1. orthorhombic FeSbO3 in Ima2, orthorhombic: DFT-r2SCAN maximum local magnetic moment 3.72 Bohr magnetons, magnetization 0.00 T, E(lowest non-FM order) − E(FM) -189 meV per magnetic atom
2. monoclinic CrMgLa2O6 in P2_1/c, monoclinic: DFT-PBE computed band-gap energy 0.00 eV
3. tetragonal Cu2K7F11 in I4/mmm, tetragonal: DFT-r2SCAN theoretical density 3.10 g/cm^3, energy relative to competing phases 28 meV atom⁻¹, E_coh 3.81 eV/atom, DOS at the Fermi level 0.07 per eV per atom
4. YCo4Ni in P6/mmm: DFT-PBE maximum local magnetic moment 1.57 Bohr magnetons, magnetization 0.85 T, abs(P(E_F)) 76 %, E(lowest non-FM order) − E(FM) 23 meV per magnetic atom
5. TlOBr in Pmmn: vdW-DF3-opt2 magnetization M 0.00 μB/atom
6. CsLaNb2O7 in P4/mmm: DFT-r2SCAN bulk modulus B_0 83 GPa
7. tetragonal SnCs2I2Br4 in I4/mmm, tetragonal: DFT-r2SCAN volume 40.1 Å^3/atom
8. tetragonal Ni2SmGe2 in I4/mmm, tetragonal: DFT-PBE (remark: 4f moments left out) magnetization M 0.00 μB/atom
9. monoclinic ordered ThTeBr0.5Cl1.5 in Cm, monoclinic: r2SCAN+rVV10 volume 31.0 Å^3/atom
10. orthorhombic SrCl2O8 in Fddd, orthorhombic, species: Cl2: r2SCAN+rVV10 average energy required to remove all Cl2 2.30 eV per molecule, relative mass loss Δm/m_0 on full Cl2 removal 24.7 %
11. monoclinic NiNa5S4 in P2_1/m, monoclinic: DFT-r2SCAN theoretical density 2.30 g/cm^3, energy relative to competing phases 66 meV atom⁻¹, E_coh 3.19 eV/atom
12. GdIr4B in P6/mmm: DFT-r2SCAN maximum local magnetic moment 7.05 Bohr magnetons, magnetization 0.87 T, abs(P(E_F)) 5 %, E(lowest non-FM order) − E(FM) 5 meV per magnetic atom
13. Cs2CdPdCl6 in Fm-3m: DFT-r2SCAN energy relative to competing phases 32 meV atom⁻¹
14. orthorhombic MgClF in Pmmn, orthorhombic: DFT-r2SCAN ΔE_f -2.89 eV/atom
15. orthorhombic Cu3CrCsAs2 in Pnma, orthorhombic: r2SCAN+rVV10 volume 19.7 Å^3/atom
16. triclinic Ag5Cl7 in P1, triclinic: DFT-HSE06 volume 25.4 Å^3/atom
17. (PSCl3)(SCl3)(PCl6) in P3m1: r2SCAN+D4 theoretical density 1.81 g/cm^3, energy relative to competing phases 153 meV atom⁻¹
18. orthorhombic In4PtSr in Cmcm, orthorhombic: DFT-r2SCAN volume 24.6 Å^3/atom
19. La3CO2I3 in C2/m: r2SCAN+rVV10 magnetization M 0.00 μB/atom
20. trigonal Tl2CsF3 in P-3m1, trigonal: G0W0 from r2SCAN (with r2SCAN's spin-orbit coupling added) computed E_g^dir (G0W0+SOC) 5.11 eV, computed energy difference between the lowest direct and fundamental quasiparticle gaps (G₀W₀ including spin–orbit coupling) 0.03 eV
21. tetragonal PdFr2Br4 in I4/mmm, tetragonal: r2SCAN+rVV10 theoretical density 4.82 g/cm^3, energy relative to competing phases 27 meV atom⁻¹
22. monoclinic PdClF in P2_1/c, monoclinic: DFT-r2SCAN ΔE_f -0.98 eV/atom
23. elpasolite YNaCs2F6 in Fm-3m, cubic: r2SCAN+rVV10 theoretical density 4.56 g/cm^3, energy relative to competing phases -28 meV atom⁻¹, E_coh 4.89 eV/atom
24. cubic TlCs3F6 in Fm-3m, cubic: DFT-HSE06 computed E_g (direct) 6.06 eV
25. orthorhombic AuKO2 in Cmcm, orthorhombic: DFT-PBE volume 20.6 Å^3/atom; vs observed: AuKO2 (Pmmm): volume 15.75 Å³/atom (diffraction)
26. rhombohedral PbAg4Ba2S5 in R-3m, rhombohedral: DFT-HSE06 volume 24.9 Å^3/atom
27. Ba3Zr3O6N2 in C2/m: r2SCAN+rVV10 theoretical density 6.20 g/cm^3, E_coh 6.72 eV/atom
28. cubic VBaO3: DFT-HSE06 computed E_g (direct) 0.86 eV
29. monoclinic CoP2O7 in P2_1, monoclinic, element: Li: the filling of voids (a learned potential's choice of filling) incorporated Li content x (atoms/f.u.) 1
30. 2H-NbLiSe2: DFT-r2SCAN shear modulus μ 50 GPa, elastic modulus (E) 122 GPa
31. Hg2TeS in P3221: r2SCAN+rVV10 computed band-gap energy 0.99 eV
32. trigonal TaBe2RbCs2O6 in P-3m1, trigonal: DFT-HSE06 volume 15.9 Å^3/atom